{"formula": "Li2SnS3", "sg": "Cmc21", "xc": "PBE", "average volume per atom [A^3/atom]": 23, "experiment": "Li2SnS3 (C2/c): volume = 18.06 Å³/atom (296 K, diffraction)"}
{"formula": "RbBa₂Nb₃O₁₀", "sg": "Amm2, no. 38", "xc": "r2SCAN", "theoretical density [g cm⁻³]": 5.70, "energy relative to competing phases [meV/atom]": 33, "crystal binding energy relative to isolated atoms [eV/atom]": 6.29}
{"formula": "Li4TeO5", "sg": "I4/m", "xc": "r2SCAN", "modulus of rigidity (G) [GPa]": 56.4, "Young's modulus [GPa]": 133}
{"formula": "Mn2NiAl", "sg": "I-4m2", "xc": "r2SCAN+rVV10", "theoretical density [g cm⁻³]": 6.50, "crystal binding energy relative to isolated atoms [eV/atom]": 4.21, "total density of states (TDOS) at EF [per eV per atom]": 0.31}
{"formula": "SrMnGe", "sg": "P4/nmm, no. 129", "xc": "r2SCAN", "site magnetic moment (max.) [Bohr magnetons]": 4.03, "saturation magnetisation μ_0M_s [T]": 0.00, "ferromagnetic stabilization energy relative to the lowest competing magnetic order [meV per magnetic atom]": -280, "experiment": "ordered moment = 3.29 μB (for Mn, at a low temperature, by neutron diffraction)"}
{"formula": "Li₃Ag₃F₁₃", "sg": "P-1, no. 2", "xc": "r2SCAN", "theoretical density [g cm⁻³]": 4.06, "energy relative to competing phases [meV/atom]": 29, "crystal binding energy relative to isolated atoms [eV/atom]": 3.07}
{"formula": "ordered Hf₀.₅Zr₀.₅OS", "sg": "R3m, no. 160", "xc": "GW (G₀W₀@r2SCAN)", "computed electronic band gap [eV]": 3.7}
{"formula": "MnO", "sg": "I-4m2, no. 119", "xc": "r2SCANh", "net magnetic moment μ [μB/atom]": 0.0}
{"formula": "TiSCl", "sg": "P-3m1", "xc": "rev-vdW-DF2", "average volume per atom [A^3/atom]": 20}
{"formula": "PdAs", "sg": "Fm-3m, no. 225", "xc": "r2SCAN", "theoretical density [g cm⁻³]": 8.61, "energy relative to competing phases [meV/atom]": 245, "crystal binding energy relative to isolated atoms [eV/atom]": 3.60, "total density of states (TDOS) at EF [per eV per atom]": 0.52}
{"formula": "BAsS4", "sg": "I-4", "xc": "HSE06", "computed minimum direct band gap [eV]": 2.78}
{"formula": "Ruddlesden–Popper Sr₄V₃O₁₀", "xc": "r2SCAN", "computed electronic band gap [eV]": 0.0}
{"formula": "LaCoSb2", "sg": "P4/nmm", "xc": "PBE", "modulus of rigidity (G) [GPa]": 37.6, "Young's modulus [GPa]": 95}
{"formula": "KAg₂TaS₄", "sg": "I-42m, no. 121", "xc": "r2SCAN+rVV10", "net magnetic moment μ [μB/atom]": 0.0}
{"formula": "2H-MoSe2", "sg": "P63/mmc", "xc": "r2SCAN+D4", "theoretical density [g cm⁻³]": 6.61, "energy relative to competing phases [meV/atom]": -232, "experiment": "density = 6.9 g/cm³ (hexagonal, 298 K)"}
{"formula": "LiAlSe₂", "sg": "Pmc2₁, no. 26", "xc": "HSEsol", "computed minimum direct band gap [eV]": 3.30, "theoretical density [g cm⁻³]": 3.52, "energy relative to competing phases [meV/atom]": 10, "experiment": "LiAlSe2 (Pna21): band gap = 3.6 eV (powder, optical band gap)"}
{"formula": "B₆P", "sg": "R-3m, no. 166", "xc": "diffusion Monte Carlo on cohesion (with LDA's fixed nodes, against r2SCAN)", "diffusion Monte Carlo correction to the cohesive energy [eV/atom]": -0.15}
{"formula": "Li₂CoCrO₄", "sg": "Imma, no. 74", "xc": "r2SCAN+U", "site magnetic moment (max.) [Bohr magnetons]": 2.40, "saturation magnetisation μ_0M_s [T]": 0.00, "ferromagnetic stabilization energy relative to the lowest competing magnetic order [meV per magnetic atom]": -23}
{"formula": "CaZn₂N₂", "sg": "P-3m1, no. 164", "xc": "r2SCAN", "theoretical density [g cm⁻³]": 5.39, "energy relative to competing phases [meV/atom]": -95, "crystal binding energy relative to isolated atoms [eV/atom]": 3.47}
{"formula": "GdPt2", "sg": "Fd-3m", "xc": "PBE", "net magnetic moment μ [μB/atom]": 0.0, "experiment": "saturation moment per atom = 2.26 μB"}
{"formula": "EuPdIn₄", "sg": "Cmcm, no. 63", "xc": "r2SCAN", "average volume per atom [A^3/atom]": 24}
{"formula": "Zn₃Ni₄O₈", "sg": "R-3m, no. 166", "xc": "r2SCAN+U", "site magnetic moment (max.) [Bohr magnetons]": 1.69, "saturation magnetisation μ_0M_s [T]": 0.00, "ferromagnetic stabilization energy relative to the lowest competing magnetic order [meV per magnetic atom]": -7.7}
{"formula": "Nb2Mo3O14", "sg": "Cm", "xc": "r2SCAN", "formation energy [eV/atom]": -2.3}
{"formula": "BiMg2VO6", "sg": "Cmcm", "xc": "r2SCAN", "formation energy [eV/atom]": -2.5}
{"formula": "KMn₄AsTe₃", "sg": "Amm2, no. 38", "case": "transition: Néel", "xc": "r2SCAN linear response", "Curie-Weiss temperature from linear response [K]": -2004, "linear-response magnon bandwidth W [meV]": 123}
{"formula": "Ta₅C₄", "sg": "P-3m1, no. 164", "xc": "PBE", "formation energy [eV/atom]": -0.6}
{"formula": "MgZr(PO4)2·4H2O", "sg": "P-1", "xc": "r2SCAN+rVV10", "net magnetic moment μ [μB/atom]": 0.0}
{"formula": "LiAg₂F₆", "sg": "Pc, no. 7", "xc": "r2SCAN", "theoretical density [g cm⁻³]": 4.73, "crystal binding energy relative to isolated atoms [eV/atom]": 3.05}
{"formula": "trirutile LiNiFeF₆", "sg": "P4₂nm, no. 102", "xc": "r2SCAN", "site magnetic moment (max.) [Bohr magnetons]": 4.01, "saturation magnetisation μ_0M_s [T]": 0.36, "ferromagnetic stabilization energy relative to the lowest competing magnetic order [meV per magnetic atom]": -49}
{"formula": "Ba₂ScRuO₆", "sg": "Fm-3m, no. 225", "xc": "r2SCAN", "theoretical density [g cm⁻³]": 6.36, "energy relative to competing phases [meV/atom]": -98, "crystal binding energy relative to isolated atoms [eV/atom]": 5.91}
{"formula": "ReGa₂Ge", "sg": "P2₁/c, no. 14", "case": "nonmagnetic calculation", "xc": "PBE", "formation energy [eV/atom]": -0.1}
{"formula": "Er₅Rh₂Zn₂", "sg": "I4/mmm, no. 139", "xc": "r2SCAN", "theoretical density [g cm⁻³]": 9.94, "energy relative to competing phases [meV/atom]": 50, "total density of states (TDOS) at EF [per eV per atom]": 0.59}